Li3Te4TaO12 (P1), -0.75% biaxial strain in the (001) plane
functional: DFT (PBE)
theoretical smallest valence-to-conduction band gap at the same k-point: 3.163 eV

Ag2Sn3 (#164), [11-20] axis strained uniaxially by -2%
functional: vdW-DF
density of states N(E) averaged over approximately E_F ± 0.2 eV: 0.442 states/eV per atom

Ga2AlB2N5 (#44), -3.6% biaxial strain parallel to (001)
functional: rVV10
theoretical smallest valence-to-conduction band gap at the same k-point: 3.214 eV

NiHgF3 (#221)
functional: DFT (PBEsol)
net spin moment: 0.4 μB/atom

Pb2Hg2SSe3 (#6)
functional: B3PW91
theoretical band gap E_g: 1.3 eV

NaCuS (#129), (001) in-plane biaxial strain of +3%, no out-of-plane cell relaxation
functional: PET-MAD-S 1.6 (machine-learned potential)
strain energy: 10.67 meV/atom
⟨σ_∥⟩ (tension positive): 3.148 GPa

LaIr3Si2 (#191)
functional: DFT (PBEsol)
remark: without LO-TO splitting
top zone-centre optical mode: 437 1/cm

Pd3NiSi4 (#146)
functional: DFT (LDA)
remark: doubtful: it includes the strain energy of another functional's geometry
enthalpy of formation: -0.4 eV per atom

Mg2ZnO3 (#12), -2% biaxial strain parallel to (010)
functional: DFT (PBE)
theoretical smallest valence-to-conduction band gap at the same k-point: 3.400 eV

SnSi7 (#146), at 4.5 GPa
functional: DFT (PBEsol)
volume: 18 Å³/atom

Sc2InAlN4 (#8)
functional: RPBE
remark: doubtful: it includes the strain energy of another functional's geometry
enthalpy of formation: -0.9 eV per atom

sylvanite AuAgTe4, -1.5% biaxial strain parallel to (100)
functional: DFT (PBEsol)
remark: doubtful
strain energy: 2.964 meV/atom

IrCo2 (#156), -3% biaxial strain parallel to (0001)
functional: DFT (PBE)
net spin moment: 0.0 μB/atom

Ga4TeSe2S (#156)
functional: r²SCAN+D3(BJ)
theoretical smallest valence-to-conduction band gap at the same k-point: 0.746 eV

Hf2SSe3 (P3m1)
functional: rev-vdW-DF2
enthalpy of formation: -1.5 eV per atom

WMo3Se8 (#187), [0001]–[11-20] shear strain: +1.5%
functional: PET-MAD-S 1.6+D3(BJ) (machine-learned potential)
strain energy: 0.115 meV/atom
shearing stress: 0.160 GPa

Al2PAs (#160), +0.5% biaxial strain parallel to (0001)
functional: DFT (PBEsol)
a-axis lattice constant: 3.961 Å
lattice constant c: 19.26 Å
ρ: 3.042 g cm⁻³
average nearest-neighbor distance ⟨d_NN⟩: 2.397 Å
minimum first-shell distance around Al: 2.372 Å
longest Al bond length in the first coordination shell: 2.457 Å

beta-SiC, -3% biaxial strain parallel to (111)
functional: GFN1-xTB (tight binding)
directionally averaged hole effective mass (harmonic mean): 0.750 m0
strain energy: 32.89 meV/atom
⟨σ_∥⟩ (tension positive): -16.27 GPa
experiment: unstrained SiC (3C, F-43m): hole mass = 0.45 m_e

Cu2InGaO4 (#44)
functional: DFT (r2SCAN)
theoretical smallest valence-to-conduction band gap at the same k-point: 0.945 eV

Ga3Al2As4Sb (R3m), +1.6% biaxial strain in the (0001) plane, other dimensions held
functional: DFT (PBEsol)
strain energy: 5.671 meV/atom
⟨σ_∥⟩ (tension positive): 2.369 GPa

Ta2CrN3 (#187), at 4 GPa
functional: CHGNet 0.3.0 (machine-learned potential)
volume: 10 Å³/atom

CrMnV2O8 (#12), +1% biaxial strain parallel to (001)
functional: DFT (PBE)
net spin moment: 0.6 μB/atom

zinc blende CdTe, [001] axis strained uniaxially by -1.6%
functional: MACE-MPA-0 (machine-learned potential)
volume: 37 Å³/atom
experiment: unstrained CdTe (F-43m): volume = 34.01 Å³/atom (diffraction)

Ag3Cd (#194), [11-20] axis strained uniaxially by +2%
functional: DFT (PBEsol)
volume: 17 Å³/atom